{"formula": "ordered PuSe0.25S0.75", "sg": "Pm-3m", "xc": "MACE-MPA-0 (machine-learned potential)", "average volume per atom [Å3/atom]": 22.8}
{"formula": "ZrAuGa", "sg": "P63mc", "xc": "r2SCAN", "average volume per atom [Å3/atom]": 18.6}
{"formula": "Na2YInSe4", "sg": "P2/m", "xc": "PET-OMat-S (machine-learned potential)", "average volume per atom [Å3/atom]": 25.6}
{"formula": "Nb3TeCl7", "sg": "P-3m1", "xc": "r2SCAN+rVV10", "average volume per atom [Å3/atom]": 23.6}
{"formula": "Ba2HgIn", "sg": "Immm", "xc": "PBEsol", "average volume per atom [Å3/atom]": 35.4}
{"formula": "YWN3", "sg": "C2/m", "xc": "r2SCAN+SOC", "average volume per atom [Å3/atom]": 14.4}
{"formula": "ordered GaSe0.75S0.25", "sg": "C2/m", "xc": "MACE-MPA-0+D3(BJ) (machine-learned potential)", "average volume per atom [Å3/atom]": 24.1}
{"formula": "NiAs-type IrSn", "sg": "P63/mmc", "lab value": "volume 19.05 Å³/atom (diffraction)", "xc": "PET-OMAD-S (machine-learned potential)", "average volume per atom [Å3/atom]": 19.2}
{"formula": "WRhPt3Ni", "sg": "Cmcm", "xc": "PBEsol", "average volume per atom [Å3/atom]": 14.1}
{"formula": "Nb2Fe", "sg": "I4/mcm", "xc": "MEAM (force field)", "average volume per atom [Å3/atom]": 15.9}
{"formula": "Cu2InGa3Te8", "sg": "F222", "xc": "MACE-MPA-0 (machine-learned potential)", "average volume per atom [Å3/atom]": 31.3}
{"formula": "Sn2HgBi2", "sg": "P-1", "xc": "r2SCAN", "average volume per atom [Å3/atom]": 29.5}